At the rev-vdW-DF2 level, BP (boron monophosphide) [P63/mmc] shows a formation energy of 0.0 eV/atom. In experiments on BP (phase not stated), the formation enthalpy is -27.6 kcal/mol (298 K, crystalline, fluorine bomb calorimetry).
At the r²SCAN level, HfGeSi2O8 [P3m1] shows a formation energy of -2.8 eV/atom.
At the LDA level, Pb2Bi2Te5 [P-3m1] (remark: doubtful: it includes the strain energy of another functional's geometry) shows a formation energy of -0.2 eV/atom. In the lab, Pb2Bi2Te5 (P-3m1) shows a formation enthalpy of -225 kJ/mol.
According to PET-OMAD-S (machine-learned potential), vanadium zirconium nitride (VZr2N3) [P-3m1] has an elastic constant C44 of 181.8 GPa, a Poisson's ratio (Hill average) of 0.288, a longitudinal speed of sound in a polycrystal of 7.564 km/s, a transverse speed of sound in a polycrystal of 4.128 km/s and an elastic Debye temperature of 623.1 K.
According to GGA-PBE, NaLi2CuTiSe4 [P-42m] (-3% biaxial strain parallel to (001)) has a volume of 24 Å³/atom.
According to PET-OMAD-S (machine-learned potential), VTi2C2N [P-3m1] has an elastic constant C44 of 208.3 GPa, a Poisson's ratio (Hill average) of 0.231, a longitudinal speed of sound in a polycrystal of 9.696 km/s, a transverse speed of sound in a polycrystal of 5.738 km/s and an elastic Debye temperature of 900.8 K.
At the GGA-PBE level, ScAlO3 [R3m] shows a volume of 11 Å³/atom. When ScAlO3 (Pnma) is measured, the volume is 9.30 Å³/atom (283 K, diffraction).
According to GGA-PBEsol, GaP (gallium monophosphide) [R-3m] (pressure: 4 GPa) has a volume of 20 Å³/atom. In experiments on GaP (F-43m) at ambient pressure, the volume is 20.24 Å³/atom (diffraction).
At the GGA-PBE level, Hf3NbO8 [P-4m2] (remark: doubtful: the average over energy may be far from the value at the Fermi level itself, and can even change the other way) shows a density of states within about 0.4 eV of the Fermi level of 0.262 states/eV per atom.
According to r²SCAN, CsCl-type MgPd [Pm-3m] has a volume of 16 Å³/atom. In the lab, it shows a volume of 15.19 Å³/atom (diffraction).
According to MACE-MPA-0 (machine-learned potential), lithium iron zinc arsenide (LiFe2ZnAs2) [P4mm] (+2% strain along the [001] axis, no transverse cell relaxation) has an energy relative to the unstrained cell of 2.627 meV/atom and a uniaxial stress, positive in tension of 2.812 GPa.
At the CHGNet 0.3.0 (machine-learned potential) level, Fe5Co4Pd [P4/mmm] (+2% biaxial strain in the (001) plane, other dimensions held) shows an energy relative to the unstrained cell of 6.565 meV/atom and a mean in-plane stress, positive in tension of 4.547 GPa.
At the r²SCAN level, PbSi5Ge6 [P3m1] (+3% uniaxial strain along [0001]) shows a density of states within about 0.4 eV of the Fermi level of 0.132 states/eV per atom, an energy relative to the unstrained cell of 9.112 meV/atom and a uniaxial stress, positive in tension of 4.314 GPa.
At the PET-OMat-S (machine-learned potential) level, yttrium ruthenium tin silicide (YRu3SnSi) [P-6m2] ((0001)-plane biaxial strain: +3.6%, cell clamped out of plane) shows an energy relative to the unstrained cell of 40.63 meV/atom and a mean in-plane stress, positive in tension of 9.137 GPa.
According to r²SCAN, defect chalcopyrite mercury gallium sulfide has a volume of 23 Å³/atom. In the lab, HgGa2S4 (I-4) shows a volume of 22.21 Å³/atom (diffraction).
At the GGA-PBEsol level, Na3PS2Se2 [P21] shows a hole mass (harmonic mean over directions) of 0.830 m_e and an energy relative to the Fmm2 order of 5.280 meV/atom.